* Cd$_3$Hg$_2$Zn$_2$S$_7$ in R3m, #160, P incorporated on the S sublattice (next to 3 Cd and 1 Hg), 14.3% P: HSE (remark: doubtful) calculated largest eigenvalue gap in the neighborhood of the Fermi level 0.524 eV
* La$_6$NSe$_3$S$_2$(010) surface in C2/m, #12, 18.4 Å film: WC E$_{vac}$ − E$_F$ 2.39 eV
* Pt$_{10}$InGa$_5$ in P2/m, #10: GGA-PBEsol polycrystalline longitudinal sound velocity 4.060 km/s, polycrystalline shear wave velocity 1.811 km/s, Debye temperature from elastic constants 246.2 K
* chalcopyrite AgGaS$_2$, Au incorporated on the Ag sublattice, 1 in 8: BEEF-vdW (remark: doubtful: it includes the strain energy of another functional's geometry) substitution energy 0.72 eV
* CoNiCu3 in I4mm, (110) surface, 5.3 Å film: EAM (force field) surface energy σ 1.71 J/m2
* ZrTi$_2$Mn in P4/mmm, #123: GGA-PBEsol (remark: without LO-TO splitting) highest Γ-point phonon frequency 273 cm⁻¹
* BaNi2Al9 in P6/mmm, Zn substituting for Ni, 1 in 4: GGA-PBEsol DOS within ~0.4 eV of E$_F$ 0.408 states/eV per atom
* Ni$_3$Cu$_2$Al in P$\bar{3}$, #147, neutral Ni-on-Al antisite defect, 36-atom cell: HSEsol DOS within ~0.4 eV of E$_F$ 0.282 states/eV per atom, DOS spin polarization near E$_F$ -33.15 %, cell spin magnetic moment 7.835 Bohr magnetons, largest local magnetic moment (spin contribution) 1.103 Bohr magnetons
* Al3Cu3NbTa in P4mm, neutral Al antisite on the Nb site, 32-atom simulation cell: sX-LDA DOS within ~0.4 eV of E$_F$ 0.396 states/eV per atom
* Ca5MnP4 in Cm: r2SCAN+rVV10 (remark: not the ground state; doubtful: it includes the strain energy of another functional's geometry) heat of formation -1.21 eV per atom
* β-SeO$_2$, Ir incorporated on the Se sublattice (site 2 of 2), 1 in 8: GGA-PBEsol cell spin magnetic moment 1 Bohr magnetons, largest local magnetic moment (spin contribution) 0.540 Bohr magnetons
* MgGa(001) surface in Cmcm, #63, 10.3 Å film: r²SCAN surface energy σ 0.99 J/m2
* CuSeO$_4$ in P$\bar{1}$, #2, H incorporated on the O sublattice (site 2 of 4), 1 in 24: LDA (remark: doubtful) cell spin magnetic moment 1.001 Bohr magnetons, largest local magnetic moment (spin contribution) 0.561 Bohr magnetons
* NbRhCo$_4$ in F$\bar{4}$3m, #216, Cu incorporated on the Co sublattice, 1 in 16: MS1 (remark: doubtful: the cells may be in different spin or electronic states, so their differences needn't come from the stated change) DOS within ~0.4 eV of E$_F$ 0.804 states/eV per atom, DOS spin polarization near E$_F$ -40.87 %, cell spin magnetic moment 24.36 Bohr magnetons, largest local magnetic moment (spin contribution) 1.776 Bohr magnetons
* Zr2InN in R-3m, (11-20) surface, 8.1 Å film: HSE (remark: doubtful: it includes the strain energy of another functional's geometry) surface energy σ 1.70 J/m2
* PbHfO$_3$ in P2$_1$/m, #11: HSE cell volume per atom 15.1 Å^3/atom; vs experimental value: PbHfO3 (Pbam): volume 13.97 Å³/atom (diffraction)
* CuNiAl$_3$ in Cmcm, #63: r²SCAN (remark: doubtful: the cell and its end members may not have kept one structure) Ni$_2$Al$_3$–Cu$_2$Al$_3$ mixing energy (I4/mmm endmembers as reference) 26.16 meV/atom
* BeZn$_3$SeTe$_3$(010) surface in Cm, #8, 6.2 Å film: HISS calculated direct band gap 3.226 eV
* Co$_2$PtNi$_2$Al$_5$, thin film exposing the (101) face, about 8 Å thick (on the ordered crystal's own axes), with Si for the outermost Al: HSEsol total magnetic moment per atom 0.34 Bohr magnetons per atom
* InGa$_2$P$_3$(100) surface in C2/m, #12, 17.9 Å film: r²SCAN surface energy σ 0.85 J/m2
* Sb$_6$SeTe$_8$, neutral Sb vacancy (next to 1 Se and 5 Te) in a sheet, 30-atom cell: HSE calculated largest eigenvalue gap in the neighborhood of the Fermi level 0.496 eV, calculated energy gap between occupied and unoccupied states 0.000 eV
* Ir2Cu3 in R-3m: GGA-PBEsol heat of formation 0.07 eV per atom
* AgAuAl2O4 in P-6m2, neutral Ag-on-Al antisite, 32-atom cell: SOGGA (remark: doubtful) cell spin magnetic moment 0.101 Bohr magnetons, largest local magnetic moment (spin contribution) 0.035 Bohr magnetons
* Zr$_6$AlC$_4$ in P2$_1$/m, #11: GGA-PBEsol DOS within ~0.4 eV of E$_F$ 0.363 states/eV per atom
* Y2InGaAl4 in P4/mmm, #123: r²SCAN DOS within ~0.4 eV of E$_F$ 0.316 states/eV per atom, YGaAl$_2$–YInAl$_2$ mixing energy (P4/mmm endmembers as reference) 1.527 meV/atom
* Na$_4$TlI$_5$ in Immm, #71: HSEsol calculated direct band gap 3.752 eV
* Ti$_5$Co$_3$Al$_2$(110) surface in P4/mmm, #123, 4.0 Å film: BEEF-vdW E$_{vac}$ − E$_F$ 4.18 eV
* TaNiAl$_2$, thin film exposing the (110) face, about 8 Å thick (on the ordered crystal's own axes), with Ge for the outermost Al: optB88-vdW E$_{vac}$ − E$_F$ 4.41 eV
* Ca$_2$IrO$_4$ in Cmmm, #65: LDA DOS within ~0.4 eV of E$_F$ 0.426 states/eV per atom
* Sc$_2$Nb$_3$C$_4$ in C2/m, #12: r²SCAN cell volume per atom 12.9 Å^3/atom
* Ta$_4$FeP in P4/mcc, #124, Zn incorporated on the Fe sublattice, 1 in 4: r2SCAN+rVV10 substitution energy 0.06 eV
* Zr$_2$AuB$_2$(110) surface in Cmmm, #65, 12.2 Å film: HSE (remark: doubtful: it includes the strain energy of another functional's geometry) surface energy σ 2.63 J/m2